Calculated properties

Cl4HgNi, isolated sheet by HSE06 hybrid DFT => largest spin moment on one atom 1.674 μB
LaCeLi2Sn2 (P-6m2), on the lattice of LaCeCu2Sn2 by DFT (PBEsol) => largest spin moment on one atom 0.656 μB
F2O3Rb2V2 (No. 12) by PBE+U => largest spin moment on one atom 1.840 μB
MoO5W (No. 38) by DFT (PBE) (remark: doubtful) => largest spin moment on one atom 0.394 μB
Ba2CoO6S (No. 5) by r2SCAN meta-GGA => largest spin moment on one atom 2.620 μB
Cr2Mn2O8Zn (No. 64) by r2SCAN meta-GGA => largest spin moment on one atom 3.930 μB
Ca3Mn2Zn2As4 (C2/m) by DFT (PBE) => largest spin moment on one atom 3.350 μB
CaMn2O12Si4 (No. 5) by r2SCAN+rVV10 (remark: doubtful: differences from other cells or methods may come from unequal k-meshes, smearings or other settings) => largest spin moment on one atom 3.287 μB
B2O7SrV2 (No. 155) by PBE+U => largest spin moment on one atom 1.870 μB
MnO2 (No. 227) by DFT (PBE) => largest spin moment on one atom 2.544 μB [experimental value: MnO2 (rutile, P42/mnm): ordered moment = 2.34 μB (for Mn, neutron scattering)]
InNi2O6Sb (No. 146), +2% biaxial strain in the (0001) plane by r2SCAN meta-GGA => largest spin moment on one atom 1.608 μB [experimental value: unstrained InNi2O6Sb (trigonal corundum-related Ni3TeO6 type, R3): ordered moment = 1.89 μB (for Ni, 1.7 K, neutron powder diffraction)]
alpha-FeNaO2 (No. 166) by rSCAN (remark: not the ground state) => largest spin moment on one atom 4.115 μB [experimental value: FeNaO2 (β, Pna21): ordered moment = 4.2 μB (for Fe, 290 K)]
NiO10P2Pt2 (No. 14) by PBE+U => largest spin moment on one atom 1.780 μB
Al4MnTe8Zn (No. 5), -0.5% biaxial strain in the (001) plane by DFT (PBEsol) => largest spin moment on one atom 4.084 μB, energy relative to the unstrained cell 0.253 meV/atom, mean in-plane stress, positive in tension -0.271 GPa
GdSe2Te4Tl9 (No. 87) by PBE+U => largest spin moment on one atom 6.880 μB
F8Mn3Pt (No. 111), on the lattice of Mn3NiF8 by DFT (PBEsol) => largest spin moment on one atom 4.446 μB